Q: What does SevenNet-l3i5+D3(BJ) (machine-learned potential) give for rhombohedral gallium germanium telluride (R-3m, rhombohedral)?
A: The formation energy is -0.22 eV per atom.

Q: What does PBE give for monoclinic AlInP2 (Cm, monoclinic)?
A: The formation energy is -0.42 eV per atom.

Q: What does optB88-vdW give for 1T-titanium diselenide (P-3m1, trigonal) (remark: doubtful: it includes the strain energy of another functional's geometry)?
A: The formation energy is -1.18 eV per atom.

Task: estimate the r2SCAN result for cubic W3SiC4 (P-43m, cubic) (remark: doubtful: it includes the strain energy of another functional's geometry).
Answer: formation energy 0.41 eV per atom

Task: estimate the PBEsol result for rhombohedral Ti3SnO8 (R-3, rhombohedral).
Answer: formation energy -2.63 eV per atom

Q: What does PBE+D3(BJ) give for rhombohedral BiSbSe3 (R3m, rhombohedral)?
A: The formation energy is -0.33 eV per atom.

Task: estimate the PBEsol result for orthorhombic cadmium aluminate (Cmcm, orthorhombic).
Answer: formation energy -2.46 eV per atom
Measurements on CdAl2O4 (Fd-3m) find a formation enthalpy of -1917 kJ/mol (298 K, Kubaschewski's thermochemical tables).

Task: estimate the PBE result for TaNbCo3Ga (P-6m2).
Answer: formation energy -0.27 eV per atom

Task: estimate the PBEsol result for orthorhombic Ba4SrCdO6 (Pmmm, orthorhombic).
Answer: formation energy -2.37 eV per atom

Task: estimate the vdW-DF-cx result for NbMoSi3C5 (Cm) (remark: doubtful: it includes the strain energy of another functional's geometry).
Answer: formation energy 0.25 eV per atom

Task: estimate the optB88-vdW result for a sheet of BiSbSTe2 (R3m) (1 layer) (remark: doubtful: it includes the strain energy of another functional's geometry).
Answer: formation energy -0.13 eV per atom

Task: estimate the r2SCAN+D3(BJ) result for a freestanding sheet of trigonal Pt4SeS7 (P3m1, trigonal) (1L nanosheet).
Answer: formation energy -0.40 eV per atom

Task: estimate the LDA result for Cs4Ag2SbBi (Amm2) (remark: doubtful: it includes the strain energy of another functional's geometry).
Answer: formation energy -0.34 eV per atom

Q: What does LDA give for tetragonal IrCoCdSi (P4mm, tetragonal)?
A: The formation energy is -0.35 eV per atom.

Q: What does PBE give for karrooite (MgTi2O5) (Cmcm)?
A: The formation energy is -3.03 eV per atom.
Experiment gives it a formation enthalpy of -2509 kJ/mol, or -3.251 eV/atom (298 K, NIST-JANAF thermochemical tables).

Task: estimate the MACE-MPA-0 (machine-learned potential) result for hexagonal MoRu3 (P6_3/mmc, hexagonal).
Answer: formation energy -0.06 eV per atom